Calculated properties

Calculations on Li₂VNbO₆ (space group R-3) with PBE yield a C13 of 86.51 GPa, a C33 of 276.8 GPa, a C44 of 103.5 GPa, a Hill-averaged Poisson ratio of 0.218, an isotropic aggregate VP of 8.124 km/s and an aggregate shear-wave velocity VS of 4.881 km/s. With SCAN, we obtain for Lu2CH2 (space group I-4m2) a calculated band gap of 0.68 eV. With PBE, we obtain for WMo (space group Cmmm) (under biaxial strain of -2.4% in the (001) plane) a d_max from Mo to its first coordination shell of 2.763 angstrom and an εzz (z normal to the (001) plane) of 2.230 %. With GFN1-xTB (tight binding), we obtain for GeSi₁₁ (space group Cm) (under biaxial strain of +1.2% in the (001) plane) a CBM effective mass of 0.38 mₑ. With HSE06, we obtain for CuAu-ordered InGaSb₂ a calculated band gap of 0.23 eV. Experimentally, Ga0.5In0.5Sb (alloy, F-43m) has a band gap of 0.34 eV. With PBEsol, we obtain for a sheet of WS₂ (strained +0.75% along both in-plane axes) a lowest ω_opt(Γ) (< 0 if imaginary) of 293.1 cm-1. With PBE, we obtain for a sheet of BiSb₃S₆ (uniaxial strain εyy = +0.5%, y in-plane and ⊥ shortest lattice vector) (remark: doubtful) a valence band maximum below the vacuum level of 5.42 eV. Calculations on BiCrO₃ (space group P4mm) with PBEsol (remark: not the ground state) yield a ΔEf of -1.58 eV atom⁻¹. With SevenNet-0 (machine-learned potential), we obtain for Ti₂Mo₂C₃Si (space group P6₃/mmc) (under biaxial strain of -0.8% in the (0001) plane) a total energy per atom referenced to zero strain of 1.066 meV/atom and a mean in-plane stress σ∥ (positive = tensile) of -1.811 GPa. With r2SCAN, we obtain for α-WP₂ an a-axis length of 8.483 angstrom, a lattice parameter b of 3.189 angstrom, a unit-cell parameter c of 7.475 angstrom, a ρ of 9.255 g/cm^3, a nearest-neighbor distance averaged over all atoms of 2.386 angstrom and a β angle of the conventional unit cell of 119.3 degrees. Experiment gives it a = 8.49, b = 3.162, c = 7.456 Å (alpha, monoclinic OsGe2-type, single crystal, single-crystal X-ray diffraction, on the paper's own axes) and a density of 9.3 g/cm³ (α). With MACE-MPA-0 (machine-learned potential), we obtain for MnCuCd₂ (space group P4/mmm) a C44 of 58.22 GPa, a Hill-averaged Poisson ratio of 0.328, an isotropic aggregate VP of 3.846 km/s, an aggregate shear-wave velocity VS of 1.946 km/s and a Debye temperature derived from elastic moduli of 251.6 K. Calculations on a sheet of SnGeTe₂ with PBE0@PBE yield a calculated smallest direct gap of 1.589 eV. With rigid-ion Morse (force field), we obtain for rutile-type ZrO₂ a relative energy vs. the Pca21 polymorph of -66.29 meV/atom. With HSE06@PBE, we obtain for GaAl₂N₃ (space group P3m1) (+1.5% [11-20]/[1-100] shear strain) a calculated band gap of 4.27 eV. Experimentally, GaAl2N3 (alloy, P63mc) has a band gap of 4.87 eV (film, optical transmittance and reflectance). Calculations on rock-salt AgCl (space group Fm-3m) (+2.4% biaxial strain in the (111) plane) with B3LYP yield a calculated smallest direct gap of 4.801 eV. Experiment gives unstrained AgCl (Fm-3m) a smallest direct gap of 5.1 eV (roughly, at an unstated temperature, from the absorption edge). Calculations on TaN (space group P6₃/mmc) (under biaxial strain of -1.5% in the (11-20) plane) with RPBE yield an average DOS within approximately ±0.2 eV of the Fermi level of 0.160 states/eV per atom and an average vF of 4.421 10⁵ m/s. Calculations on Sr₂ZrHfO₆ (space group I4/m) with PW91 yield a CBM effective mass of 0.65 mₑ. With PBEsol, we obtain for Cu₂TaCo₃ (space group Cm) a net magnetic moment μ of 0.38 μ_B/atom. Calculations on CHf2O6 (space group C222) with PBEsol yield a lowest ω_opt(Γ) (< 0 if imaginary) of -46.21 cm-1, an average ε∞ of 2.908 and a zero-frequency electronic refractive index (directional average) of 1.705. Calculations on K₂CaC₂O₆ (space group R-3m) (under biaxial strain of -1.5% in the (0001) plane) with r2SCAN yield a total energy per atom referenced to zero strain of 2.853 meV/atom and a mean in-plane stress σ∥ (positive = tensile) of -2.045 GPa. With PBEsol, we obtain for CsYCdN₂ (space group P-4m2) a ΔEf of -0.43 eV atom⁻¹. Calculations on scheelite HfGeO₄ (+6.75% [100]/[001] shear strain) with r2SCAN yield a total energy per atom referenced to zero strain of 12.32 meV/atom and a τ_shear of 5.599 GPa. Calculations on YAlN₂ (space group P3m1) with optB88-vdW yield an atomic volume of 14.5 Å^3/atom. With r2SCAN, we obtain for Ba3PbTi2O9 (space group P4mm) (at 15 GPa) an a-axis length of 3.999 angstrom, a unit-cell parameter c of 11.94 angstrom, a ρ of 7.466 g/cm^3, a nearest-neighbor distance averaged over all atoms of 2.121 angstrom and a mean distance d_avg of the 6 nearest atoms from the Pb site of 2.052 angstrom. Calculations on Mg2ZnO3 (space group P-3m1) (+2% uniaxial strain along [0001]) with PBE yield a lowest ω_opt(Γ) (< 0 if imaginary) of 121.5 cm-1. Calculations on Cd₂AsVO₆ (space group Cmc2₁) with PBE+U yield a net magnetic moment μ of 0.00 μ_B/atom. With PBE, we obtain for KNi₂PBr (space group I4mm) (remark: without LO-TO splitting) a highest phonon wavenumber at q = 0 (without LO–TO splitting) of 355 cm-1. With PBE, we obtain for Ti₄ZnSnN₂ (space group P-6m2) (under biaxial strain of +1% in the (0001) plane) a calculated band gap of 0.00 eV. Calculations on Cd₂HgZnS₄ (space group P3m1) (under biaxial strain of +1.6% in the (0001) plane) with r2SCAN yield an εzz (z normal to the (0001) plane) of -1.340 %. Calculations on tausonite (SrTiO₃) (under biaxial strain of +1% in the (001) plane) with GW (G0W0@PBE) yield a calculated band gap of 3.23 eV. Experiment gives unstrained SrTiO3 (cubic perovskite, Pm-3m) a band gap of 3.2 eV. Calculations on CoMo (space group Pm-3m) with AM05 yield an atomic volume of 13.0 Å^3/atom. Calculations on Cu2InGaS4 (space group I-4) with LDA yield a ΔEf of -0.68 eV atom⁻¹.